ZnB12O14(OH)10 (P21/c, monoclinic), on the r2SCAN+rVV10 structure | PBE0 | computed smallest valence-to-conduction band separation at the same k-point 8.70 eV
NaAsSe2 (Pbca) | DFT-PBEsol | computed smallest valence-to-conduction band separation at the same k-point 1.08 eV; vs experiment: NaAsSe2 (gamma, monoclinic Pc): band gap = 1.87 eV (powder, 300 K, diffuse reflectance)